Computed values

MS2 predicts that CZSiS in Pmn21, no. 31 has a volume of 17.9 Å³ per atom. Measurements on it find a volume of 18.26 Å³/atom (296 K, diffraction).
B3LYP predicts that ferrous chromite in Fd-3m, no. 227 has a volume of 10.7 Å³ per atom. Experimentally, FeCr2O4 (Fd-3m) has a volume of 10.50 Å³/atom (diffraction).
r²SCAN+rVV10 gives cubic Laves phase Pt2Gd a volume of 18.6 Å³ per atom. Measurements on it find a volume of 18.54 Å³/atom (diffraction).
PET-OMATPES (a learned potential that was trained on r²SCAN), at its own relaxed structure and not DFT's predicts that LaB4 in P4/mbm has a volume of 11.2 Å³ per atom. When it is measured, the volume is 11.21 Å³/atom (diffraction).
DFT (PBE) predicts that In3CuK2Se6 in C2/c, no. 15 has a volume of 31.0 Å³ per atom. Measurements on In3CuK2Se6 (C2/c) find a volume of 28.88 Å³/atom (293 K, diffraction).
BEEF-vdW gives Mo10K3O30 in C2/m, no. 12 a volume of 15.1 Å³ per atom. When it is measured, the volume is 14.08 Å³/atom (diffraction).
DFT (PBE) gives InTi2C MAX phase a volume of 15.2 Å³ per atom.
HSE06 hybrid DFT predicts that barium diazide in P21/m, no. 11 has a volume of 16.5 Å³ per atom.
optB86b-vdW predicts that perovskite lanthanum indium oxide has a volume of 14.1 Å³ per atom. As measured, it has a volume of 13.97 Å³/atom (295 K, diffraction).
r²SCAN-L gives TaCl5 in C2/m a volume of 27.9 Å³ per atom. When it is measured, the volume is 26.38 Å³/atom (193 K, diffraction).
r²SCAN+D4 predicts that MgS in F-43m has a volume of 22.5 Å³ per atom. Experimentally, MgS (Fm-3m) has a volume of 17.61 Å³/atom (diffraction).
LAK gives claudetite I (arsenious oxide) a volume of 16.5 Å³ per atom. Experiment gives As2O3 (P21/c) a volume of 15.30 Å³/atom (diffraction).